When ScB2C2 (No. 127) is calculated with PET-OMAD-S (machine-learned potential), the elastic stiffness coefficient c44 is 64.40 GPa, the Hill-averaged Poisson ratio is 0.242, the longitudinal sound velocity v_l (polycrystalline) is 10.11 km s⁻¹, the speed of sound (shear waves, polycrystal) is 5.896 km s⁻¹ and the Θ_D (elastic) is 940.5 K.
We ran PET-OMat-S+D3(BJ) (machine-learned potential) on ZrNCl (R-3m) (at 4.5 GPa) and found that its isotropic average of the lattice thermal conductivity tensor at 300 K is 15.08 W/m-K, its lattice thermal conductivity κ_⊥ (normal to c) at 300 K is 20.57 W/m-K, its κ_L along the c axis at 300 K is 4.107 W/m-K and its isotopically pure lattice thermal conductivity κ_pure at 300 K, averaged over x, y and z is 16.17 W/m-K.
When 3C-SiC (F-43m) (-1.2% biaxial strain in the (001) plane) is calculated with HSE06@PBE, the computed bandgap is 2.14 eV. Experimentally, unstrained SiC (β, sphalerite, F-43m) has a band gap of 2.3 eV (298 K).
We ran DFT (PBE) on TaMo (P4/nmm) (4 + 4 superlattice) and found that its computed bandgap is 0.00 eV.
We ran DFT (PBEsol) on Ga3PAs2 (No. 119) and found that its lattice constant a is 3.950 Å, its lattice constant c is 16.76 Å, its density is 4.951 g/cm^3 and its nearest-neighbor distance averaged over all atoms is 2.409 Å.
We ran DFT (PBEsol) on InAgCs2Cl6 double perovskite (No. 225) (on the lattice of Cs2AgBiCl6) (remark: without LO-TO splitting) and found that its highest phonon wavenumber at q = 0 (without LO–TO splitting) is 242 cm-1. In experiments on unstrained InAgCs2Cl6 (Fm-3m), the highest zone-centre phonon is 298 cm⁻¹ (powder, Raman spectroscopy).
We ran revPBE on PtGe (No. 194) and found that its electronic density of states near the Fermi level (within about 0.2 eV) is 0.433 states/eV per atom and its Fermi velocity averaged over the Fermi surface is 7.888 10⁵ m/s.
We ran DFT (PBEsol) on ordered Cs0.25K0.75Cl (No. 221) and found that its static relative permittivity is 7.0.
When Zn2CaSb2 (No. 164) (-0.5% biaxial strain in the (0001) plane) is calculated with DFT (PBEsol), the electronic density of states near the Fermi level (within about 0.2 eV) is 0.041 states/eV per atom, the strain energy is 0.383 meV atom⁻¹ and the direction-averaged in-plane stress σ_ip (positive for tension) is -0.531 GPa.
When zinc-blende ZnSe (F-43m) (at 0.5 GPa) is calculated with HSE06@PBE, the computed bandgap is 2.41 eV. In the lab, ZnSe (zincblende, F-43m) at ambient pressure shows a band gap of 2.7 eV (298 K).
When AlGa2As3 (No. 119) is calculated with DFT-LDA, the hole eff. mass (directional harmonic avg.) is 0.128 mₑ.
When ordered Sc0.25Al0.5Ga0.25N (No. 166) is calculated with PET-OMAD-S+D3(BJ) (machine-learned potential), the elastic stiffness coefficient c44 is 150.3 GPa, the Hill-averaged Poisson ratio is 0.205, the longitudinal sound velocity v_l (polycrystalline) is 9.552 km s⁻¹, the speed of sound (shear waves, polycrystal) is 5.816 km s⁻¹ and the Θ_D (elastic) is 916.6 K.
When scheelite WSrO4 (No. 88) is calculated with DFT (PBE), the computed bandgap is 4.44 eV.
When B2 RuGa (Pm-3m) (at 6 GPa) is calculated with DFT (PBEsol), the dimensionless electron–phonon coupling λ_el-ph is 0.507 and the electron MFP at 300 K is 6.273 nm.
When L10 CuAu (at 3 GPa) is calculated with DFT (r2SCAN), the volume per atom is 14.3 Å³/atom. In experiments on CuAu (P4/mmm) at ambient pressure, the volume is 14.39 Å³/atom (diffraction).
We ran DFT (PBEsol) on GaYN2 (No. 156) and found that its heat of formation is -0.93 eV per atom.
When IrO2 (No. 136) (at 3 GPa) is calculated with PBEsol+SOC, the electronic density of states near the Fermi level (within about 0.2 eV) is 0.446 states/eV per atom.
When antifluorite Li2Se (at 8 GPa) is calculated with r²SCAN+SOC, the volume per atom is 15.2 Å³/atom. As measured, Li2Se (Fm-3m) at ambient pressure has a volume of 18.05 Å³/atom (diffraction).
We ran DFT (r2SCAN) on NbRuN2 (No. 164) and found that its heat of formation is -0.14 eV per atom.
We ran PET-MAD-S 1.6 (machine-learned potential) on Al2GaN2As (No. 119) and found that its incompressibility is 139 GPa.
We ran DFT (PBEsol) on Mg2SrN2 (No. 164) and found that its conduction-band effective mass is 0.19 mₑ.
We ran SevenNet-0 (machine-learned potential) on AlCuRh (No. 216) (remark: without LO-TO splitting) and found that its highest phonon wavenumber at q = 0 (without LO–TO splitting) is 296 cm-1.
When Al2GaBN4 (No. 121) is calculated with DFT (PBEsol), the lattice constant a is 4.242 Å, the lattice constant c is 8.319 Å, the density is 4.228 g/cm^3 and the nearest-neighbor distance averaged over all atoms is 1.722 Å.
When MgCdHgS3 (P3m1) is calculated with PBE0@PBE, the computed bandgap is 2.41 eV.
When TiW3Al2C2 (P3m1) is calculated with BLYP, the electronic density of states near the Fermi level (within about 0.2 eV) is 0.412 states/eV per atom.
When half-Heusler LiCdN (F-43m) is calculated with DFT-LDA, the incompressibility is 109 GPa.
When β-cristobalite SiO2 (I-42d) (+2% uniaxial strain along [001], other dimensions held) is calculated with PBE0@PBE, the computed bandgap is 8.29 eV. Measurements on unstrained SiO2 (amorphous) find a band gap of 9.3 eV (photoconductivity).
We ran WC on VTaC (No. 156) and found that its computed bandgap is 0.00 eV.
We ran DFT (PBE) on kotulskite (PdTe) and found that its electronic density of states near the Fermi level (within about 0.2 eV) is 0.513 states/eV per atom and its Fermi velocity averaged over the Fermi surface is 5.760 10⁵ m/s.
We ran DFT (PBEsol) on MgCN2 (No. 166) (-1.2% biaxial strain in the (0001) plane) and found that its incompressibility is 111 GPa.
When ZrSiC2 (R3m) is calculated with DFT-LDA (remark: doubtful: it includes the strain energy of another functional's geometry), the heat of formation is 0.05 eV per atom.
We ran DFT (r2SCAN) on cristobalite-like BPO4 (+0.5% biaxial strain in the (001) plane) and found that its lattice constant a is 4.376 Å, its lattice constant c is 6.643 Å, its density is 2.762 g/cm^3, its nearest-neighbor distance averaged over all atoms is 1.475 Å, its min. O–1NN distance is 1.464 Å and its strain perpendicular to the (001) plane is -0.277 %. Experimentally, BPO4 (tetragonal, I-4) has a = 4.34, c = 6.65 Å (grown by chemical transport) and a density of 2.807 g/cm³ (X-ray density, hydrothermally grown).